Compound	Space group	Functional	Remark	Computed bandgap energy [eV]	experimental value
cubic BiRb3	No. 225	HSE06	-	0.55	-
O3Tm2	No. 167	r2SCAN	4f levels left out	5.12	O3Tm2 (Ia-3): band gap 5.48 eV (optical spectra)